First-principles data

Ti₃NiSi₄ (space group Pmc2₁, no. 26)
functional: PET-MAD-S 1.6 (machine-learned potential)
volume: 14.2 Å³/atom

CdCr₂Al₂O₇ (space group C2/c, no. 15)
functional: PBE+U
volume: 13.3 Å³/atom

Pt2AgZn (space group Pmmm)
functional: PBEsol
volume: 14.9 Å³/atom

MnCoPd₃Ni₃ (space group P4̄m2, no. 115), +2% strain applied along the [001] axis
functional: PBEsol
volume: 12.5 Å³/atom

Ca₂CrV₂O₉ (space group P2₁, no. 4)
functional: PBE+U
volume: 13.3 Å³/atom

TiO₂ (space group P6₂22, no. 180)
functional: r2SCAN
volume: 19.8 Å³/atom
expt.: TiO2 (P42/mnm): volume = 10.39 Å³/atom (diffraction)

Hf2ZrTiO8 (space group Cmmm)
functional: MACE-MPA-0 (machine-learned potential)
volume: 12.4 Å³/atom

Al₈P₃As₅ (space group R3m, no. 160), ε_biax = +2% in the (0001) plane
functional: PBEsol
volume: 22.6 Å³/atom